DFT results

FeRuO4 (iron ruthenium oxide) (P2_1/c, No. 14); r²SCAN+U; mean on-site force constant Φii of Fe: 199 N/m; mean on-site force constant Φii of Ru: 491 N/m; mean on-site force constant Φii of O: 218 N/m
RbLiSe (rubidium lithium selenide) (P4/nmm, No. 129); r²SCAN+rVV10; 1D u_rms(Rb) at 298 K: 0.138 Å; 1D u_rms(Li) at 298 K: 0.142 Å; 1D u_rms(Se) at 298 K: 0.115 Å
scheelite VEuO4; r²SCAN and HSE06; static k value: 18.4; vs observed: VEuO4 (I41/amd): static permittivity = 11.6 (polycrystal, microwave dielectric measurement)
Tl2O (thallium oxide) (R-3m, No. 166); r²SCAN+rVV10; energy above the convex hull: 0.0 meV per atom; cohesive energy per atom: 3.20 eV/atom; crystallographic density Dx: 10.4 g/cc; formation energy per atom including spin-orbit coupling: -0.602 eV/atom; vs observed: cohesive energy = 2.69 eV per atom (heats of formation), density = 10.36 g/cm³ (rhombohedral), formation enthalpy = -178.7 kJ/mol (298 K)
Sc6ReO12 (scandium rhenium oxide) (R-3, No. 148); r²SCAN and HSE06; ν of the strongest IR band: 465 cm^-1; highest infrared intensity among the vibrational modes: 4976 km/mol; sum of infrared (IR) band intensities: 24814 km/mol; highest polar LO phonon frequency: 786 cm^-1
delafossite CuSmO2, temp. 600 K; r2SCAN meta-GGA; κL along a: 4.9 W/m-K; lattice thermal conductivity κl in the b direction: 4.9 W/m-K; phonon thermal conductivity parallel to c: 4.7 W/m-K
InGeF7 (P2_1, No. 4); r2SCAN meta-GGA; maximum TSM electromechanical coupling k²: 2.0 %; largest effective e31 of a substrate-clamped film: 0.31 C m⁻²; maximum piezoelectric energy-harvesting figure of merit (FOM): 1.2 GPa
SrAl4S7 (strontium aluminum sulfide) (Pmn2_1, No. 31); r2SCAN meta-GGA; maximum longitudinal piezoelectric modulus e: 0.95 C m⁻²; magnitude of the hydrostatic piezoelectric strain constant: 29.0 pC/N; maximum g33 over all directions: 284 mV m/N
Al3Sr3Ge2SbO14 (P321, No. 150), temp. 600 K; r2SCAN meta-GGA; κL ∥ a (within one 100 nm grain): 1.4 W/m-K; κL along b in a single 100 nm grain: 1.4 W/m-K; c-axis lattice thermal conductivity of a single 100 nm grain: 1.7 W/m-K
Ba3Mg2Cu2P4 (barium magnesium copper phosphide) (P-3m1, No. 164); r2SCAN meta-GGA (remark: may be too low, without LO-TO splitting); maximum phonon wavenumber: 356 cm^-1
RbAuBr3 (rubidium gold bromide) (C2/m, No. 12); r²SCAN + spin-orbit coupling (remark: The undoped crystal's own electrons and holes change the coefficient by 10 μV/K or more up to 10¹⁹ per cm³ at 600 K and up to 10²⁰ at 900 K, and the second set's often at heavier doping and lower temperature too. Those values, of which some even have their sign reversed, hang on the gap, and on giving electrons and holes the same relaxation time. r2SCAN usually makes a gap too narrow. HSE06 gives these bands a gap of 0.76 eV); intrinsic carrier density at 300 K: 1e+16 per cm³; intrinsic carrier density at 600 K: 1.4e+18 per cm³; intrinsic carrier density at 900 K: 9.7e+18 per cm³
SrZn2P2 (strontium zinc phosphide) (P-3m1, No. 164); HSE06 + spin-orbit coupling; intrinsic carrier density at 900 K: 1.1e+16 per cm³
BaCuP (barium copper phosphide) (P-6m2, No. 187); r2SCAN meta-GGA; maximum TSM electromechanical coupling k²: 1.0 %; largest effective e31 of a substrate-clamped film: 0.36 C m⁻²; maximum piezoelectric energy-harvesting figure of merit (FOM): 0.77 GPa
SrAs2O6 (P6_3/mcm, No. 193), temp. 300 K; r2SCAN meta-GGA; frequency below which phonons contribute 50% of κL in 100 nm grains: 111 cm^-1; frequency below which phonons contribute 90% of κL in 100 nm grains: 362 cm^-1
Sr3Sc2O6 (strontium scandium oxide) (I4/mmm, No. 139), p-type conduction; HSE06 + spin-orbit coupling; 900 K Seebeck coefficient when doped to 1e+18 carriers per cubic centimeter: 693 μV K⁻¹; 900 K Seebeck coefficient when doped to 1e+19 carriers per cubic centimeter: 495 μV K⁻¹; 900 K Seebeck coefficient when doped to 1e+20 carriers per cubic centimeter: 300 μV K⁻¹; 900 K Seebeck coefficient when doped to 1e+21 carriers per cubic centimeter: 136 μV K⁻¹
defect chalcopyrite Ga2CdSe4 (I-4, No. 82); r²SCAN+rVV10; energy above the convex hull: 0.0 meV per atom; cohesive energy per atom: 3.33 eV/atom; crystallographic density Dx: 5.28 g/cc; vs observed: density = 5.32 g/cm³ (defect chalcopyrite)
CoP3 skutterudite; r2SCAN meta-GGA; pressure coefficient of the highest-frequency mode: 3.6 cm-1/GPa; mode gamma of the highest-energy phonon: 1.17; minimum mode Grüneisen parameter γ_min (ω ≥ 50 cm-1): 0.24; bulk modulus B: 158 GPa; vs observed: bulk modulus = 152 GPa (skutterudite)
Sr2BiAlTe5 (strontium bismuth aluminum telluride) (Cmc2_1, No. 36); r²SCAN+rVV10 and r²SCAN; 11 component of the elastic stiffness tensor in Voigt notation: 74.2 GPa; 12 component of the elastic stiffness tensor in Voigt notation: 19.8 GPa; 13 component of the elastic stiffness tensor in Voigt notation: 28.3 GPa; 22 component of the elastic stiffness tensor in Voigt notation: 50.2 GPa; 23 component of the elastic stiffness tensor in Voigt notation: 27.5 GPa; 33 component of the elastic stiffness tensor in Voigt notation: 50.6 GPa
NiV2O6 (nickel vanadium oxide) (P-1, No. 2), temp. 300 K; r²SCAN+U; 50% quantile of the κL-weighted phonon frequency distribution: 73 cm^-1; 90% quantile of the κL-weighted phonon frequency distribution: 200 cm^-1
ThTa2O7 (thorium tantalum oxide) (C2/m, No. 12); r2SCAN meta-GGA; Fröhlich α (electrons): 2.66; electron polaron binding energy: 203 meV; electron polaron effective mass: 2.3 mₑ; mean longitudinal optical phonon energy: 75 meV
cubic CdKF3 (Pm-3m, No. 221), p-type conduction; r²SCAN + spin-orbit coupling; 300 K Seebeck coefficient when doped to 1e+18 carriers per cubic centimeter: 697 μV K⁻¹; 300 K Seebeck coefficient when doped to 1e+19 carriers per cubic centimeter: 499 μV K⁻¹; 300 K Seebeck coefficient when doped to 1e+20 carriers per cubic centimeter: 301 μV K⁻¹; 300 K Seebeck coefficient when doped to 1e+21 carriers per cubic centimeter: 107 μV K⁻¹
Bi2S3 (C2/m); r²SCAN and r²SCAN+rVV10; highest polar LO phonon frequency: 290 cm^-1
LiSmCu2P2 (lithium samarium copper phosphide) (P-3m1, No. 164), electron transport; r²SCAN + spin-orbit coupling (remark: The undoped crystal's own electrons and holes change the coefficient by 10 μV/K or more up to 10²⁰ per cm³ at 300 K, up to 10²¹ at 600 K and up to 10²¹ at 900 K, and the second set's often at heavier doping and lower temperature too. Those values hang on the overlap, and on giving electrons and holes the same relaxation time. r2SCAN can close a real gap. In the DFT code and without spin-orbit coupling, HSE06 gives these bands no gap); 900 K Seebeck coefficient when doped to 1e+18 carriers per cubic centimeter: -5 μV K⁻¹; 900 K Seebeck coefficient when doped to 1e+19 carriers per cubic centimeter: -5 μV K⁻¹; 900 K Seebeck coefficient when doped to 1e+20 carriers per cubic centimeter: -9 μV K⁻¹; 900 K Seebeck coefficient when doped to 1e+21 carriers per cubic centimeter: -27 μV K⁻¹
tetragonal Ti3Bi4O12; HSE06 hybrid DFT; high-frequency dielectric constant ε∞: 6.36; index of refraction (n): 2.52; birefringence: 0.121; reflectance in the transparent region below the gap: 0.187; αel: 36.4 Å³ per formula unit; vs observed: Ti3Bi4O12 (phase not stated): refractive index = 2.6725 (at 589 nm)
KPuO5C (P6_3/mmc, No. 194); r2SCAN meta-GGA; mean on-site force constant Φii of K: 30 N/m; mean on-site force constant Φii of Pu: 651 N/m; mean on-site force constant Φii of C: 921 N/m; mean on-site force constant Φii of O: 329 N/m
ZnCaOS (Cmc2_1, No. 36), temp. 300 K; r2SCAN meta-GGA; κL: 6.8 W/m-K; κ_lat without phonon-isotope scattering: 6.9 W/m-K; lattice thermal conductivity including grain-boundary scattering (100 nm grains): 4.2 W/m-K; lattice thermal diffusivity αL: 3.3 mm²/s; heat capacity at constant volume (Cv): 2.04 MJ/(m³ K); heat-capacity-weighted relative anharmonic linewidth (% of phonon frequency): 1.6
Ba3Nb2VO9 (P-3m1); r²SCAN+U; ΔEf: -3.21 eV/atom
SrIn2S4 (strontium indium sulfide) (Cccm, No. 66); r²SCAN+rVV10; √⟨u_a²⟩ of S at 298 K: 0.106 Å; rms vibrational amplitude of S in the b direction at 298 K: 0.116 Å; rms vibrational amplitude of sulfur in the c direction at 298 K: 0.109 Å
Zn2NiTa2O8 (zinc nickel tantalum oxide) (C2/c, No. 15); r²SCAN+U (remark: without LO-TO splitting); top zone-centre optical mode: 857 cm^-1
ScCuCaSeS2 (Cmcm, No. 63); r2SCAN meta-GGA; high-frequency dielectric constant ε∞: 7.32; ionic permittivity: 12.4; index of refraction (n): 2.71; birefringence: 0.333; reflectance in the transparent region below the gap: 0.212; αel: 19.6 Å³ per formula unit
intermetallic K2YbMgBi2 (P-4m2, No. 115); r²SCAN+rVV10 (remark: may be too low, without LO-TO splitting); maximum phonon wavenumber: 205 cm^-1
GeSi2As3 (C2/m, No. 12); r²SCAN+rVV10; energy above the convex hull: 0.0 meV per atom; cohesive energy per atom: 3.91 eV/atom; crystallographic density Dx: 4.22 g/cc